{"formula": "Ru2TaTi", "sg": "P4/mmm, #123", "xc": "PBEsol", "atomic volume [Å³/atom]": 14.8}
{"formula": "B2 AlCo", "xc": "PBE", "atomic volume [Å³/atom]": 11.6}
{"formula": "MgP2S6Ti", "sg": "C2, #5", "xc": "PBE+D3(BJ)", "remark": "not the ground state", "atomic volume [Å³/atom]": 19.5}
{"formula": "antifluorite Na2S", "sg": "Fm-3m, #225", "xc": "PBE", "atomic volume [Å³/atom]": 24.0, "experimental value": "volume 23.39 Å³/atom (diffraction)"}